Calculated properties

Q: What does PW91 give for In2B2AsP3 (Pm) (remark: doubtful: it includes the strain energy of another functional's geometry)?
A: The ΔE_f is 0.12 eV per atom.

Task: estimate the HSEsol result for the (100) surface of TaNbSb2 (Imm2) (9.2 Å film).
Answer: calculated bandgap 0.00 eV

Q: What does r²SCAN give for a nanosheet of 4H-SnS₂ (1-layer slab)?
A: The ionization potential is 7.08 eV.
Measurements on SnS2 (P-3m1) find an ionisation energy of 6.44 eV (single crystal, 300 K, slight surface contamination, possible band bending, XPS).

Task: estimate the PBE+D3(BJ) result for a neutral Mo vacancy in 2H-MoSe2 (P63/mmc) (24-atom cell, Mo-rich).
Answer: formation energy 5.26 eV

Q: What does GGA-PBE give for Ge1 Mg6 Si1 Sn1(100) (Imm2) (4.6 Å thick film)?
A: The surface energy per unit area is 0.61 J/m².

Q: What does GGA-PBE give for a neutral V_Ge center in Ge1 Hf2 (I4/mcm) (24-atom supercell)?
A: The average outward relaxation of the first-neighbor shell around the defect is -0.023 angstrom and the greatest distance moved by any host atom is 0.050 angstrom.

Q: What does GGA-PBE give for Al1 Co6 Fe4 Ga1 (I4/mmm)?
A: The ΔE_f is -0.19 eV per atom.

Task: estimate the HSE result for a neutral V_B center in cubic BAs (54-atom supercell) (remark: doubtful).
Answer: net spin magnetization integrated over the cell 3 Bohr magnetons

Task: estimate the PET-OMAD-S (machine-learned potential) result for Cs2 O1 (R3̄m).
Answer: V/N 36.3 A^3/atom
Experiment gives it a volume of 33.10 Å³/atom (diffraction).

Task: estimate the LDA result for the (11-20) surface of GaBAsSb (R3m) (5.7 Å film).
Answer: calculated bandgap 0.00 eV

Q: What does HSE give for Pb1 S2 Sn1(110) (P4/mmm) (5.9 Å thick film)?
A: The EA is 2.59 eV.

Q: What does GGA-PBEsol give for MoAl12 (Im-3)?
A: The DOS within ~0.4 eV of E_F is 0.328 states/eV per atom.

Task: estimate the GGA-PBEsol result for Ge1 O8 Sn1 Ti2 (R3m).
Answer: ΔE_f -2.25 eV per atom

Task: estimate the PET-MAD-S 1.6 (machine-learned potential) result for Cd3 S1 Se2(100) (Imm2) (4.3 Å thick film).
Answer: surface energy per unit area 0.33 J/m²

Q: What does MACE-MPA-0 (machine-learned potential) give for CuGaSeTe (Cc)?
A: The VRH shear modulus G is 23.39 GPa and the Hill-averaged Young's modulus is 60.82 GPa.

Q: What does rev-vdW-DF2 give for a neutral V_Sb center (site 2 of 2) in a sheet of Ge1 Sb2 Se4 (28 atoms per supercell, pure elements as reference)?
A: The formation energy is 1.52 eV.

Task: estimate the r²SCAN result for C1 Ge4 Si2 Sn3(100) (Imm2) (6.0 Å thick film).
Answer: workfunction 4.71 eV

Q: What does GGA-PBE give for a neutral Zr vacancy in Hf2ZrC2N (P3m1) (under +2.4% of biaxial strain in the (0001) plane, 24-atom cell)?
A: The average outward relaxation of the first-neighbor shell around the defect is 0.109 angstrom and the greatest distance moved by any host atom is 0.137 angstrom.

Task: estimate the PET-MAD-S 1.6 (machine-learned potential) result for N4 Nb1 Sc2 Ta1 (P6̄m2) (remark: without LO-TO splitting).
Answer: highest-frequency Γ mode without LO–TO splitting 682 cm-1

Q: What does r²SCAN give for hexagonal Pt₂Si(101̄0) (16.9 Å thick film)?
A: The ⟨d_NN⟩ is 2.409 angstrom, the z_max − z_min of the slab's atomic positions is 15.14 angstrom and the minimum nearest-neighbour distance is 2.290 angstrom.

Task: estimate the RPBE result for the (100) surface of Ga3AsSb2 (Imm2) (8.4 Å film).
Answer: calculated minimum direct energy gap 0.926 eV

Task: estimate the GGA-PBEsol result for Hf1 O6 Sn1 Sr2(100) (I4/m) (11.4 Å thick film).
Answer: ⟨d_NN⟩ 2.114 angstrom, z_max − z_min of the slab's atomic positions 10.68 angstrom and minimum nearest-neighbour distance 1.922 angstrom

Task: estimate the LDA result for Ge1 Ni2 Si1(110) (Pmm2) (4.5 Å thick film) (remark: doubtful: it includes the strain energy of another functional's geometry).
Answer: surface energy per unit area 1.33 J/m²

Task: estimate the GGA-PBEsol result for a neutral Y vacancy in LaYB4C4 (P4/m) (40-atom cell, from the pure elements).
Answer: formation energy 3.97 eV

Q: What does GGA-PBEsol give for S1 Sn1(110) (Pnma) (5.6 Å thick film)?
A: The surface energy per unit area is 0.48 J/m².

Task: estimate the HSE06@PBE result for a nanosheet of Mo1 S4 Se2 W2 (Cm) (1-layer slab) (remark: doubtful).
Answer: ionization potential 6.00 eV

Q: What does LDA give for a neutral Siᵢ center in Si13 Sn1 (Cm) (42-atom supercell, Sn-rich conditions) (remark: doubtful: it includes the strain energy of another functional's geometry)?
A: The formation energy is 2.59 eV.

Q: What does PET-OMat-S (machine-learned potential) give for LaY2BiSe4 (P4/mmm) (remark: doubtful: the cell and its end members may not have kept one structure)?
A: The energy of mixing ΔE_mix (reference states: LaY₃Se₄ and LaBi₃Se₄, both in space group Pm3̄m) is 75.90 meV/atom.

Q: What does GGA-PBEsol give for Ir1 Pd1(112̄0) (R3̄m) (8.2 Å thick film)?
A: The workfunction is 4.96 eV.

Task: estimate the HSE06@PBE result for the (0001) surface of hexagonal Na3Sb (P63/mmc) (4.8 Å film).
Answer: ionization potential 3.10 eV
Measurements on Na3Sb (P63/mmc) find an ionisation energy of 3.1 eV (film, effective photoemission threshold of photocathode).

Task: estimate the GGA-PBEsol result for the (001) surface of TiO2 (Pnma) (4.5 Å film).
Answer: ⟨d_NN⟩ 1.848 angstrom, z_max − z_min of the slab's atomic positions 3.209 angstrom and minimum nearest-neighbour distance 1.799 angstrom

Task: estimate the GGA-PBE result for B1 ZnO(001) (6.4 Å thick film) (remark: doubtful: it includes the strain energy of another functional's geometry).
Answer: surface energy per unit area 0.49 J/m²